r²SCAN+rVV10 gives tetragonal NNbTe in No. 129 a calculated energy band gap of 0.00 eV.
As measured, Na2SiO3 (Cmc21) has a volume of 12.58 Å³/atom (diffraction). r2SCAN predicts that monoclinic sodium metasilicate in No. 12 has an average volume per atom of 9.5 Å³/atom.
r2SCAN predicts that hexagonal Ag6Ba2Na in No. 191 has a formation enthalpy of -0.18 eV per atom.
r2SCAN gives Ca7Si2Sb2 in R-3m a magnetization M of 0.00 Bohr magnetons per atom.
r²SCAN+rVV10 predicts that orthorhombic KORb in No. 62 has an average volume per atom of 20.7 Å³/atom.
Experiment gives Bi4Si3O12 (I-43d) a volume of 14.38 Å³/atom (diffraction). r2SCAN gives cubic bismuth orthosilicate in No. 220 an average volume per atom of 14.4 Å³/atom.
r2SCAN predicts that tetragonal InW9 in No. 123 has a modulus of rigidity of 128 GPa and a Young's modulus of 330 GPa.
r2SCAN predicts that YCoRuSi2 in I-4m2 has a magnetization M of 0.00 Bohr magnetons per atom.
r2SCAN predicts that tetragonal Bi2BrEuO4 in No. 123 has a magnetization M of 0.00 Bohr magnetons per atom.
r2SCAN gives triclinic AuRb5Sn4 in No. 2 a magnetization M of 0.00 Bohr magnetons per atom.
r2SCAN gives tetragonal beryllium tetrafluoroborate in No. 130 an electronic dielectric permittivity εel (r2SCAN meta-GGA) of 1.70.
r2SCAN predicts that Fe2Co4AlAs in P4/mmm has an average volume per atom of 11.6 Å³/atom.